{"formula": "Ra2SrCaBr8", "sg": "C2/m", "case": "uniaxially strained by +2% along [010]", "xc": "HSE06 hybrid DFT", "theoretical smallest direct gap [eV]": 5.301, "energy relative to the unstrained cell [meV/atom]": 0.567, "uniaxial stress, positive in tension [GPa]": 0.262}
{"formula": "GeSi2", "sg": "P-3m1", "case": "+1% (0001) biaxial strain", "xc": "HSE06 hybrid DFT", "theoretical smallest direct gap [eV]": 1.679}
{"formula": "YRhF6", "sg": "R-3", "xc": "HSE06 hybrid DFT", "theoretical smallest direct gap [eV]": 4.492}
{"formula": "Al2CS", "sg": "P-4m2", "xc": "SCAN", "theoretical smallest direct gap [eV]": 1.754}
{"formula": "Y2GeS", "sg": "I-42d", "case": "in the In2GeS lattice", "xc": "BEEF-vdW", "theoretical smallest direct gap [eV]": 0.441}
{"formula": "B3 MgTe", "xc": "r2SCAN meta-GGA", "theoretical smallest direct gap [eV]": 3.101, "expt.": "band gap = 3.6 eV"}
{"formula": "AgZn2AlO4", "sg": "I-42m", "xc": "r2SCAN meta-GGA", "theoretical smallest direct gap [eV]": 1.178}
{"formula": "Ba2ZrHfO6", "sg": "P4/mmm", "xc": "evGW@r2SCAN", "theoretical smallest direct gap [eV]": 5.441}